DFT results

face-centered cubic Ir | DFT (r2SCAN) | volume per atom 14 Å^3/atom [experiment: volume 14.15 Å³/atom (diffraction)]
InSbSeTe2 (R3m) | DFT (LDA) | bulk modulus B_0 45 GPa
W₂Mo₂S₇Se (P3m1), (0001) biaxial strain, ε = -1% | GFN1-xTB (tight binding) (remark: doubtful: it relaxed to a cell whose proportions differ from the given one's by over 8%) | hole conductivity effective mass (directional harmonic mean) 0.888 mₑ | E_strain 2.299 meV/atom | average in-plane stress (tensile positive) -2.152 GPa
ZrMn2 (Fd-3m) | DFT (r2SCAN) (remark: doubtful) | theoretical density 7.414 g/cm³ | ⟨d_NN⟩ 2.661 Å | cell parameter a 7.116 Å | mean bond length between the Mn site and its 6 nearest neighbours 2.516 Å
YInAlN₃ (P3m1) | DFT (PBE) (remark: without LO-TO splitting) | highest optical phonon frequency at Γ 613 cm-1
LiZn (P4/mmm) | DFT (PBE) | formation energy -0.2 eV atom⁻¹
MgCdS₂ (R3̄m), P = 12 GPa | DFT (r2SCAN) | volume per atom 17 Å^3/atom
NaLiSe₂ (P6̄m2) | MS2 (remark: doubtful: it includes the strain energy of another functional's geometry) | formation energy -0.9 eV atom⁻¹
Nb₃AlC₂ (P6₃/mmc) | WC | calculated energy gap 0.0 eV
WMo₂VS₈ (Imm2) | r²SCAN+D3(BJ) | average DOS within approximately ±0.4 eV of the Fermi level 0.242 states/eV per atom
Pb₂SSe, two-dimensional structure | HSE03 (remark: doubtful) | electron affinity 2.8 eV
beta′-MoO₃ | DFT (PBEsol) | volume per atom 14 Å^3/atom [experiment: volume 13.34 Å³/atom (diffraction)]
SrZnSeTe (R3m) | DFT (PBE) | formation energy -1.0 eV atom⁻¹
NaCl-type LaAs, under biaxial strain of -3% in the (001) plane, other dimensions fixed | DFT (PBE) (remark: doubtful) | average DOS within approximately ±0.2 eV of the Fermi level 0.122 states/eV per atom
IrAuGe₂ (Pmn2₁) | DFT (PBEsol) | formation energy -0.1 eV atom⁻¹
Si₂CGe (I4̄2d), (001) biaxial strain, ε = -1% | DFT (LDA) (remark: without LO-TO splitting) | highest optical phonon frequency at Γ 722 cm-1
PtSe₂, two-dimensional structure, biaxial strain ε_∥ = -1.5% | DFT (PBEsol) | calculated minimum direct band gap 1.504 eV
W₃MoTeSe₇ (Pm), (001) biaxial strain, ε = -1.5% | DFT (LDA) | calculated energy gap 0.0 eV
NaAlTe₂ (I4/mcm), +4.5% uniaxial strain parallel to [100] | PBE+D4 | calculated energy gap 1.3 eV
LiTaO3 (P4/mbm) | HSE06@PBE | calculated minimum direct band gap 4.532 eV [experiment: LiTaO3 (R3c): smallest direct gap 4.9 eV (298 K)]
ZrPtS3Se, sheet | DFT (LDA) | formation energy -0.9 eV atom⁻¹
Sn₂SeTe, two-dimensional structure, biaxial strain ε_∥ = +3% | DFT (PBEsol) (remark: doubtful: the k-points may have missed a band edge, or a crossing of bands) | E_vac − E_VBM 4.4 eV
Ti₃N₂O₃ (Cmc2₁), (001) biaxial strain, ε = +1.6% | DFT (PBE) | volume per atom 12 Å^3/atom
VBGe₂ (R3m) | DFT (PBEsol) | volume per atom 14 Å^3/atom
AlTaO₄ (P1), Cm-ordered, unlike-pair fraction 62% | PET-MAD-S 1.6 (machine-learned potential) | volume per atom 12 Å^3/atom [experiment: AlTaO4 (C2/m): volume 11.73 Å³/atom (diffraction)]
Ti₂NiCu (P2₁/m), -0.75% uniaxial strain parallel to [001] | DFT (PBE) | average DOS within approximately ±0.2 eV of the Fermi level 0.674 states/eV per atom
C14 Be₂Cr, (101̄0) biaxial strain, ε = -1.6% | MACE-MPA-0 (machine-learned potential) | E_strain 4.931 meV/atom | average in-plane stress (tensile positive) -5.629 GPa
YGa₂N₃ (Cm) | PET-MAD-S 1.6 (machine-learned potential) | formation energy -0.9 eV atom⁻¹
SnGeSi6 (Cm), Cm order with 50% unlike pairs | DFT (LDA) | ΔE relative to the P4̄2m configuration -2.841 meV/atom
Be (P6₃/mmc), (0001) biaxial strain, ε = -1.6% | DFT (PBEsol) | average DOS within approximately ±0.2 eV of the Fermi level 0.066 states/eV per atom | E_strain 5.517 meV/atom | average in-plane stress (tensile positive) -5.998 GPa
Ti₃GeO₈ (Cm), (100) biaxial strain, ε = -3% | rigid-ion Morse (force field) | volume per atom 11 Å^3/atom
CdHgTe₂ (P3m1) | Stillinger-Weber (force field) | G_H 17.09 GPa | Hill-averaged Young's modulus 45.22 GPa | single-crystal elastic constant C11 66.65 GPa | single-crystal elastic constant C12 31.96 GPa | single-crystal elastic constant C13 28.84 GPa | single-crystal elastic constant C33 69.63 GPa